## LuAgSSe [R-3m], -1.5% biaxial strain in the (11-20) plane
HISS results
computed smallest direct gap: 2.812 eV

## ordered Hg0.25Zn0.75S0.5Se0.5 [Amm2]
r²SCAN results
computed smallest direct gap: 1.015 eV

## zinc blende HgTe, (001) plane strained biaxially by -2.4%
CAM-B3LYP results
computed smallest direct gap: 2.127 eV
E(ε) − E(0): 7.781 meV/atom
mean in-plane stress σ∥ (positive = tensile): -1.352 GPa
expt.: unstrained HgTe (F-43m): band gap 0 eV (a semimetal, at an unstated temperature)

## RbNa2CuO2 [I4/mmm]
WC results
computed smallest direct gap: 2.095 eV

## 2H-WSe2, shear strain of +3.6% between the [11-20] and [1-100] directions
GFN1-xTB (tight binding) results
computed smallest direct gap: 1.953 eV
expt.: unstrained WSe2 (P63/mmc): smallest direct gap 1.62 eV (300 K, piezoreflectance)

## In5Ga2P5As2 [R3m], at 1 gigapascals
HSE06 results
computed smallest direct gap: 0.972 eV

## YAlWS6 [P312]
r²SCAN results
computed smallest direct gap: 0.159 eV

## TlNaS [P4/nmm]
LDA results
computed smallest direct gap: 1.022 eV

## In2S2Se [Imm2]
PBEsol+D3(BJ) results
remark: doubtful: the gap is so narrow that the bands may be crossed or inverted
computed smallest direct gap: 0.207 eV

## RbMgTlF4 [I4mm], (001) plane strained biaxially by +1.2%
HSE06 results
computed smallest direct gap: 5.438 eV

## Ba3PtO4 [I4/mmm]
HISS results
computed smallest direct gap: 3.558 eV

## ordered CdS0.5Se0.25Te0.25 [I-42m]
mBJ results
computed smallest direct gap: 1.938 eV

## TlGaF4 [P4/mmm], at the lattice parameters of CsGaF4
TASK results
computed smallest direct gap: 6.672 eV

## Ba4BiAsO8 [Cmmm]
evGW0@PBEsol results
computed smallest direct gap: 3.321 eV

## La4Sc2O9 [P3m1], on the lattice of La4Y2O9
r²SCANh results
computed smallest direct gap: 4.423 eV

## MgLiCuSnS4 [I-4], (001) plane strained biaxially by +1%
RS-DDH+SOC results
computed smallest direct gap: 2.473 eV

## ordered Sn0.5Ge0.25Si0.25 [P-4m2], at 8 gigapascals
HSE06 results
computed smallest direct gap: 0.908 eV

## AgCd2AlS4 [I-42m]
r²SCAN+D4 results
computed smallest direct gap: 1.888 eV

## GaAl3As4 [R3m]
HSE06 results
computed smallest direct gap: 2.119 eV
expt.: Ga0.25Al0.75As (alloy, F-43m): smallest direct gap 2.42 eV (300 K, Schottky barrier photoresponse)

## AlBAs2 [P-4m2], +0.8% uniaxial strain along [001]
TPSSh results
computed smallest direct gap: 1.382 eV

## BaTiS3 [Cmmm]
TASK results
computed smallest direct gap: 0.429 eV
expt.: BaTiS3 (hexagonal room-temperature phase, P63cm): band gap 0.3 eV (300 K, scanning tunnelling spectroscopy)

## Hf3Si5C8 [P3m1]
HSE06 results
computed smallest direct gap: 1.337 eV

## ordered Sc0.5Ga0.5N [R-3m], -1% strain applied along the [0001] axis
DD-RSH-CAM results
computed smallest direct gap: 4.217 eV

## MgSe [Pmmn]
HSE06 results
computed smallest direct gap: 3.582 eV
expt.: MgSe (zinc blende, F-43m): band gap 4.05 eV (300 K)